Calculated properties

| formula | symmetry | system | functional | remark | result | experimental value |
|---|---|---|---|---|---|---|
| GeSb2S4 | R3m | at 3 GPa | rVV10 | without LO-TO splitting | ω_max(Γ) 292 cm⁻¹ | - |
| ZrHfO4 | I-4m2, No. 119 | at the lattice parameters of ZrTiO4 | DFT (PBE) | - | ε(0) 12.9 | Hf0.5Zr0.5O2 (alloy, mixed orthorhombic/tetragonal): static permittivity 36 (298 K, 10 nm ALD film, oxygen-rich (10 s ozone dose), 1 kHz, zero bias, small-signal capacitance) |
| titanium(IV) selenide | P42/nmc, No. 137 | under 4 GPa pressure | PET-MAD-S 1.6 (machine-learned potential) | - | mean atomic volume 20.8 Å3/atom | TiSe2 (P-3m1) at ambient pressure: volume 21.60 Å³/atom (diffraction) |
| CoPd | P-3m1 | - | LAK | - | mean density of states in a window of roughly ±0.2 eV centred on EF 0.704 states/eV per atom; average vF 4.216 10⁵ m/s; spin polarization ratio near the Fermi energy -66.23 %; maximum spin magnetic moment on a single atom 2.115 μB | CoPd (alloy, Fm-3m): ordered moment 2 μB (for Co, neutron diffuse scattering) |